{"compound": "BPH5Br", "space_group": "Cmc2_1, No. 36", "method": "r²SCAN+rVV10", "average volume per atom [Å³/atom]": 13.9}
{"compound": "AuCu3-type ScPd3", "measured": "volume = 15.63 Å³/atom (diffraction)", "method": "r2SCAN", "average volume per atom [Å³/atom]": 15.7}
{"compound": "ordered Cu2HfTe2.5S0.5", "space_group": "Cm, No. 8", "method": "r2SCAN", "average volume per atom [Å³/atom]": 24.1}
{"compound": "Ta7TiAu4", "space_group": "I4mm, No. 107", "method": "PBEsol", "average volume per atom [Å³/atom]": 17.2}
{"compound": "ordered CuCo2Sn0.75Si0.25", "space_group": "R-3m, No. 166", "system": "P = 2 GPa", "method": "PBEsol", "average volume per atom [Å³/atom]": 11.9}
{"compound": "HfNb4", "space_group": "C2/m", "method": "vdW-DF2", "average volume per atom [Å³/atom]": 20.0}
{"compound": "ordered Cd0.25Hg0.75S", "space_group": "Pmm2, No. 25", "method": "Stillinger-Weber (force field)", "average volume per atom [Å³/atom]": 25.1}
{"compound": "CsMg2Cd2As3", "space_group": "Pmmm, No. 47", "method": "PET-MAD-S 1.6+D3(BJ) (machine-learned potential)", "average volume per atom [Å³/atom]": 26.5}
{"compound": "MoO3 (molybdic anhydride)", "space_group": "Cc, No. 9", "measured": "MoO3 (Pnma): volume = 12.69 Å³/atom (diffraction)", "method": "PET-OMAD-S (machine-learned potential)", "average volume per atom [Å³/atom]": 13.7}
{"compound": "NaClF", "space_group": "I4/mmm, No. 139", "system": "(110) in-plane biaxial strain of +0.8%", "method": "HSE06", "average volume per atom [Å³/atom]": 18.0}
{"compound": "double perovskite Ca2LaNbO6", "method": "MACE-MPA-0 (machine-learned potential)", "average volume per atom [Å³/atom]": 14.4}
{"compound": "C7H9N", "space_group": "Fdd2, No. 43", "system": "P = 2 GPa", "measured": "C7H9N (Fdd2) at ambient pressure: volume = 9.48 Å³/atom (120 K, diffraction)", "method": "r²SCAN+D3(BJ)", "average volume per atom [Å³/atom]": 7.9}
{"compound": "AlB2N3", "space_group": "P-3m1, No. 164", "method": "rev-vdW-DF2", "average volume per atom [Å³/atom]": 10.9}
{"compound": "CoPd2Ni4", "space_group": "R3m, No. 160", "method": "EAM (force field)", "average volume per atom [Å³/atom]": 12.3}
{"compound": "Rb2LiCrH6", "space_group": "P-3m1", "method": "PBEsol", "average volume per atom [Å³/atom]": 14.8}
{"compound": "Pd6CuAuIn2", "space_group": "P-1, No. 2", "system": "(001) in-plane biaxial strain of -1.6%", "method": "HSE06", "average volume per atom [Å³/atom]": 15.6}